First-principles data

tetragonal NiLa2O2 (I4/mmm, No. 139), in the unit cell of La2NiN2; LDA; calculated E_gap: 0.0 eV
MgCdHgTe3 (Cm); HSEsol; calculated E_gap: 1.4 eV
SbSBr (C2/m), at 4 GPa; r²SCAN+D3(BJ); calculated E_gap: 1.5 eV; vs expt.: SbSBr (Pnma) at ambient pressure: band gap = 2.22 eV
hexagonal CuTaGe (P6_3/mmc, No. 194), in the unit cell of ZrCuGe; SOGGA; calculated E_gap: 0.0 eV
full-Heusler Ga2IrLi; WC; calculated E_gap: 0.0 eV; vs expt.: band gap = 0 eV (a metal, no gap)
rhombohedral BiFrBr6 (R-3, No. 148), ε_biax = +1.5% in the (11-20) plane; r²SCAN+rVV10; calculated E_gap: 0.3 eV
chalcopyrite silver gallium telluride; LDA; calculated E_gap: 0.2 eV; vs expt.: band gap = 1.32 eV (chalcopyrite, 298 K, direct)
orthorhombic InTiSc (Cmcm, No. 63); HSE06; calculated E_gap: 0.0 eV
tetragonal PdCu2Cr (P4/mmm, No. 123), in the unit cell of CrPt2Pd; r2SCAN; calculated E_gap: 0.0 eV
orthorhombic In2NaI3 (Immm, No. 71); r2SCAN; calculated E_gap: 1.9 eV
trigonal C5Ge4Si3 (P3m1, No. 156); rev-vdW-DF2; calculated E_gap: 0.0 eV
B4PAsSb2 (Amm2), +0.75% biaxial strain in the (010) plane; HSE06; calculated E_gap: 1.3 eV
orthorhombic Ga2Ta3Zr (Fmm2, No. 42); SOGGA; calculated E_gap: 0.0 eV
GaNbO4 (I-4), on the lattice of GaVO4; TASK; calculated E_gap: 5.9 eV
rhombohedral HfNa2I6 (R-3, No. 148); DD-r²SCANH; calculated E_gap: 4.0 eV
monoclinic RbCN (Cc); HSE06; calculated E_gap: 7.0 eV
monoclinic Bi2Zn2Sr (C2/m, No. 12); HSE12s; calculated E_gap: 0.0 eV
tetragonal GaAl3Rh6Fe2 (I4mm, No. 107); HSE06; calculated E_gap: 0.0 eV
hexagonal ZnTi3N (P6_3/mmc, No. 194); r2SCAN; calculated E_gap: 0.0 eV
hexagonal ZrHfCS (P-6m2, No. 187); WC; calculated E_gap: 0.0 eV
PbSb2O6-type calcium metaantimonate (P-31m, No. 162), ε_biax = -1.5% in the (0001) plane; HSE06@PBE; calculated E_gap: 4.9 eV; vs expt.: unstrained CaSb2O6 (layered structure, P-31m): band gap = 3.6 eV
HfO2 (P42/nmc); GLLB-SC; calculated E_gap: 7.9 eV; vs expt.: HfO2 (phase not stated): band gap = 5.5 eV (bulk)
orthorhombic BiCu2Hg (Pmmn, No. 59); HSE06; calculated E_gap: 0.0 eV
GaS (R-3m); GW (G0W0 from HSE06); calculated E_gap: 2.8 eV; vs expt.: GaS (3-layer polytype, R-3m): band gap = 2.55 eV (film, room-temperature photoluminescence)
monoclinic SnSr2I6 (C2/m, No. 12), +3% (001) biaxial strain, out-of-plane dimension fixed; r²SCAN+D3(BJ); calculated E_gap: 2.6 eV
orthorhombic Zn3MgS2Se2 (Amm2, No. 38); HSE06; calculated E_gap: 2.8 eV
pyrite-type germanium dioxide; LDA; calculated E_gap: 1.2 eV; vs expt.: GeO2 (rutile, P42/mnm): band gap = 4.68 eV (10 K, optical absorption)
triclinic BiInK2IBr5 (P1, No. 1); PBEsol; calculated E_gap: 1.3 eV
monoclinic PtRuCa2O6 (C2/m, No. 12); HSE06 (remark: doubtful); calculated E_gap: 1.2 eV
cubic CuPdYMg (F-43m, No. 216); OFR2; calculated E_gap: 0.0 eV
rhombohedral TaLaSr2O6 (R-3, No. 148), in the unit cell of Ca2LaTaO6; HSE06; calculated E_gap: 5.5 eV
rhombohedral In4ZnP4Se (R3m, No. 160); HSE06; calculated E_gap: 1.3 eV